{"compound": "Ga3AlP2As2", "space_group": "Cm", "method": "rSCAN", "remark": "doubtful: it includes the strain energy of another functional's geometry", "E_form [eV per atom]": -0.5}
{"compound": "gallium monosulfide", "system": "two-dimensional structure, 2L, parallel orientation, S eclipsing S", "method": "r2SCAN+D3(BJ)", "interlayer binding energy of the bilayer [J/m2]": 0.171}
{"compound": "MoWO6", "space_group": "P4mm", "system": "1 + 1 superlattice", "method": "DFT-PBE", "atomic volume [Å^3/atom]": 14}
{"compound": "barium metatitanate", "space_group": "Amm2", "method": "DFT-PBEsol", "atomic volume [Å^3/atom]": 13, "lab value": "volume = 12.87 Å³/atom (diffraction)"}
{"compound": "PbTl2GeTe2", "system": "two-dimensional structure, bilayer, 180° twist, Te on top of Tl", "method": "DFT (LDA)", "average DOS within approximately ±0.2 eV of the Fermi level [states/eV per atom]": 0.124}
{"compound": "In2AlGaP4", "space_group": "P-4m2", "system": "(2,2) superlattice", "method": "PET-OMAD-S (machine-learned potential)", "atomic volume [Å^3/atom]": 23}
{"compound": "MnBi2Te4", "system": "two-dimensional structure, bilayer, 180° twist, Te on top of Bi", "method": "rSCAN", "total magnetic moment per atom [μ_B/atom]": 0.7}
{"compound": "RhPt", "space_group": "P4/mmm", "system": "(3,3) superlattice", "method": "DFT-PBE", "theoretical density [g cm⁻³]": 16.68, "avg. NN distance rNN [Å]": 2.722, "lattice parameter a [Å]": 2.747, "length of lattice vector c [Å]": 11.79, "mean interatomic distance between platinum and its 12 nearest neighbouring atoms [Å]": 2.788, "mean interatomic distance between rhodium and its 12 nearest neighbouring atoms [Å]": 2.728}
{"compound": "TaNbCTe", "space_group": "Imm2", "method": "DFT-PBEsol", "remark": "doubtful: the average over energy may be far from the value at the Fermi level itself, and can even change the other way", "average DOS within approximately ±0.4 eV of the Fermi level [states/eV per atom]": 0.399}
{"compound": "CuGeO2", "space_group": "P3m1", "method": "MS2", "remark": "doubtful: the average over energy may be far from the value at the Fermi level itself, and can even change the other way", "average DOS within approximately ±0.4 eV of the Fermi level [states/eV per atom]": 0.546, "degree of spin polarisation around EF [%]": -42.61}
{"compound": "Sc2TaVAl2As2", "space_group": "Pm", "system": "(1,1) superlattice", "method": "optB86b-vdW", "calculated E_gap [eV]": 0.0}
{"compound": "TaNb2C3", "space_group": "Cm", "method": "MACE-MPA-0 (machine-learned potential)", "incompressibility [GPa]": 320}